AuCd-type PtMo by r2SCAN+D4 -> formation energy -0.36 eV per atom
brucite MgO2H2 by r2SCANh -> formation energy -1.89 eV per atom; vs experiment: formation enthalpy -924.3 kJ/mol (at 298 K)
full-Heusler TiRu2Si by SCAN -> formation energy -1.04 eV per atom
Ru3Sn7 (Im-3m) by r2SCAN+rVV10, corrected for spin-orbit coupling -> formation energy -0.20 eV per atom
CuH (P6_3mc) by r2SCAN+D4 -> formation energy 0.12 eV per atom; vs experiment: formation enthalpy 5.1 kcal/mol (298 K)
honeycomb IrLi2O3 by HSEsol -> formation energy -1.48 eV per atom
cadmium thiogallate (Ga2CdS4) by rev-vdW-DF2 -> formation energy -0.72 eV per atom
B4C (Cm) by rVV10 -> formation energy -0.11 eV per atom; vs experiment: B4C (R-3m): formation enthalpy -71 kJ/mol (298 K)
CuCd(SeO3)2 (P21/c) by B3LYP -> formation energy -0.91 eV per atom
C15 Laves phase Ir2Ce by optB88-vdW -> formation energy -0.82 eV per atom
NaB3O5 (P2_1/c) by SCAN -> formation energy -2.58 eV per atom; vs experiment: formation enthalpy -2299.1 kJ/mol, or -2.6476 eV/atom (monoclinic, 298 K)
gamma-Ni31Si12 by BLYP -> formation energy -0.32 eV per atom; vs experiment: formation enthalpy -1850 kJ/mol
Al3Pt2 (P-3m1) by r2SCAN-L -> formation energy -0.99 eV per atom; vs experiment: formation enthalpy -475 kJ/mol (quoted from the de Boer and Pretorius compilations)
Cu3Ba4Ge20 clathrate by B3LYP -> formation energy -0.26 eV per atom
magnesiochromite (Cr2MgO4) by r2SCAN+D3 -> formation energy -2.66 eV per atom; vs experiment: formation enthalpy -2.641 eV/atom (298 K)
zinc-blende BP by revPBE -> formation energy -0.41 eV per atom; vs experiment: formation enthalpy -27.6 kcal/mol (cubic, 298 K)